{"formula": "Zn2MoO4", "sg": "C2/c", "xc": "DFT-HSE06", "remark": "doubtful: the cell may not be fully relaxed", "computed minimum direct energy gap [eV]": 1.119}
{"formula": "FeBi3O7", "sg": "C2221", "xc": "DFT-PBEsol", "remark": "not the ground state", "formation energy from the elements [eV atom⁻¹]": -1.2}
{"formula": "BaAuAlH6", "sg": "F-43m", "xc": "PET-MAD-S 1.6 (machine-learned potential)", "formation energy from the elements [eV atom⁻¹]": -0.2}
{"formula": "MnFe2CoNi", "sg": "Fmm2", "xc": "DFT-PBEsol", "net spin moment [μB/atom]": 1.5}
{"formula": "CoNi8CuSn2", "sg": "P3m1", "xc": "MACE-MPA-0 (machine-learned potential)", "C11 [GPa]": 268.7, "C12 [GPa]": 128.7, "C13 [GPa]": 106.0, "C33 [GPa]": 256.6, "C44 [GPa]": 23.16}
{"formula": "CsHF2", "sg": "P63/mmc", "xc": "DFT-PBEsol", "C33 [GPa]": 27.34, "C44 [GPa]": 0.90, "Voigt-Reuss-Hill Poisson ratio ν_VRH": 0.430}
{"formula": "double perovskite LiLa2NbO6", "case": "+1% uniaxial strain along [001]", "xc": "DFT-r2SCAN", "cell length a [angstrom]": 5.622, "b lattice parameter [angstrom]": 5.738, "lattice constant c [angstrom]": 9.798, "D_calc [g/cm^3]": 6.095, "mean nearest-neighbor separation [angstrom]": 2.085, "shortest center-to-vertex distance in the La coordination polyhedron [angstrom]": 2.385, "measured": "LiLa2NbO6 (P21/c): a = 5.603, b = 5.763 Å (3.5 K, neutron powder diffraction, on the paper's own axes)"}
{"formula": "FeSc2Si2", "sg": "P4/mbm", "xc": "PET-OMat-S (machine-learned potential)", "mean atomic volume [Å³/atom]": 16}
{"formula": "CuHg2GaS4", "sg": "I-42m", "xc": "DFT-PBEsol", "isotropic shear modulus μ (Hill approximation) [GPa]": 22.66, "polycrystalline Young's modulus (Hill) [GPa]": 61.51, "C11 [GPa]": 87.52, "C12 [GPa]": 60.79, "C13 [GPa]": 63.86, "C33 [GPa]": 95.26}
{"formula": "Sc3InN4", "sg": "Pm-3m", "xc": "DFT-PBEsol", "remark": "doubtful", "relative permittivity ε_r (electronic contribution, averaged over directions)": 12.63, "directionally averaged long-wavelength refractive index": 3.554}
{"formula": "Cd3Be2STe4", "sg": "Cm", "case": "+4.5% shear strain between [010] and [100]", "xc": "DFT-HSE06", "computed bandgap energy [eV]": 2.0}
{"formula": "Ca2PdAu3In2", "sg": "P3m1", "xc": "rev-vdW-DF2", "density of electronic states g(E) within roughly 0.2 eV on either side of the Fermi level [states/eV per atom]": 0.479}
{"formula": "Cu2SnSiP4", "sg": "C2", "xc": "PET-OMAD-S (machine-learned potential)", "mean atomic volume [Å³/atom]": 19}
{"formula": "Pb2As2S3Po2", "sg": "P-3m1", "xc": "DFT (LDA)", "remark": "without LO-TO splitting", "highest optical phonon frequency at Γ [cm^-1]": 243}
{"formula": "Ca2GeO4", "sg": "P21/c", "xc": "DFT-HSE06", "computed bandgap energy [eV]": 5.5}
{"formula": "AgZn5", "sg": "P-62m", "xc": "SOGGA", "remark": "doubtful", "C12 [GPa]": 62.69}
{"formula": "Ba3SrMg4", "sg": "P4/mmm", "case": "-1.5% uniaxial strain along [001]", "xc": "DFT (LDA)", "density of electronic states g(E) within roughly 0.2 eV on either side of the Fermi level [states/eV per atom]": 0.747, "σ_uniaxial (tensile > 0) [GPa]": -0.258}
{"formula": "CePtGa2", "sg": "Cmcm", "xc": "DFT-r2SCAN", "computed bandgap energy [eV]": 0.0}
{"formula": "Sc4SbTe3", "sg": "Pmm2", "xc": "DFT (LDA)", "remark": "doubtful: it includes the strain energy of another functional's geometry", "formation energy from the elements [eV atom⁻¹]": -1.3}
{"formula": "SrCu2GeSe4", "sg": "I-42m", "xc": "DFT-HSE06", "computed minimum direct energy gap [eV]": 1.012}
{"formula": "MgCu2F12", "sg": "P-4m2", "case": "at 1 GPa", "xc": "rev-vdW-DF2", "remark": "doubtful: the gap is so narrow that the bands may be inverted", "average electron effective mass [m_0]": 0.68}
{"formula": "Ag2TiS2Te", "sg": "Cmc21", "xc": "MACE-MPA-0 (machine-learned potential)", "mean atomic volume [Å³/atom]": 26}
{"formula": "BeNi2Si", "sg": "P4/mmm", "xc": "RPA@PBEsol", "remark": "doubtful: it includes the strain energy of another functional's geometry", "formation energy from the elements [eV atom⁻¹]": -0.4}
{"formula": "SrScF5", "sg": "Immm", "xc": "PET-MAD-S 1.6 (machine-learned potential)", "mean atomic volume [Å³/atom]": 17}